Calculated properties

Calculations on InGaN₂ (P3m1) with DFT-PBEsol yield a V/N of 13.4 Å³/atom.
Calculations on CrS₂ (P3̄m1) (uniaxial strain ∥ [11̄00]: +2.4%) with rev-vdW-DF2 yield a mean strain normal to the load axis of -0.742 %.
With DFT (LDA), we obtain for Rb3As5O9 (P31m) an electron effective mass m* of 0.62 mₑ.
Calculations on PbSrF₄ (R3̄m) with PET-MAD-S 1.6 (machine-learned potential) (remark: without LO-TO splitting) yield a highest Γ-point phonon frequency of 302 1/cm.
With PET-MAD-S 1.6 (machine-learned potential), we obtain for Sr₂PtPd₃As₄ (Cm) (+1.2% isotropic strain within the (001) plane) an elastic strain energy of 2.208 meV per atom and a ⟨σ∥⟩ (tension positive) of 1.495 GPa.
With rigid-ion Morse (force field), we obtain for Al₂O₃ (R3̄) (-1.5% isotropic strain within the (0001) plane) an elastic strain energy of 7.896 meV per atom and a ⟨σ∥⟩ (tension positive) of -10.01 GPa.
Calculations on SrZrFe4 (F-43m) (spins ferromagnetic) with DFT-PBE (remark: doubtful) yield a DOS within ~0.2 eV of EF of 1.185 states/eV per atom and a spin polarisation of the electronic states near the Fermi level of -31.54 %.
With PET-OMat-S (machine-learned potential), we obtain for FeCo₄Ni₃ (P3m1) (+3.6% shear, axes [112̄0] and [11̄00]) an elastic strain energy of 3.618 meV per atom and a shear component of the stress tensor of 2.880 GPa.
With DFT-PBEsol, we obtain for AgBF4 (Cmcm) an electron effective mass m* of 0.63 mₑ.
Calculations on Zn₅HgS₆ (P3m1) with DFT-PBEsol yield a harmonic average of the effective mass of holes over crystal directions of 0.518 mₑ.
Calculations on FeRhPdNi (Pmmm) with PET-OMat-S (machine-learned potential) yield a bulk modulus B of 158 GPa.
With HSEsol, we obtain for a 2D sheet of WSSe a computed direct gap Eg,dir of 2.385 eV.
Calculations on CuAu-I ordered GaInAs₂ (+0.5% isotropic strain within the (001) plane) with PET-OMat-S (machine-learned potential) yield an elastic strain energy of 0.337 meV per atom and a ⟨σ∥⟩ (tension positive) of 0.399 GPa.
With PET-MAD-S 1.6 (machine-learned potential), we obtain for Ti2NbMoC4 (P2/m) a min. optical phonon freq. at Γ (imag. as negative) of 63.31 1/cm.
With DFT-PBEsol, we obtain for CaCd₂P₂ (P3̄m1) (-1% isotropic strain within the (0001) plane) a V/N of 21.4 Å³/atom. When unstrained CaCd2P2 (P-3m1) is measured, the volume is 22.28 Å³/atom (diffraction).
Calculations on SiO2 (Fd-3m) with Vashishta (force field) yield a min. optical phonon freq. at Γ (imag. as negative) of -149.0 1/cm.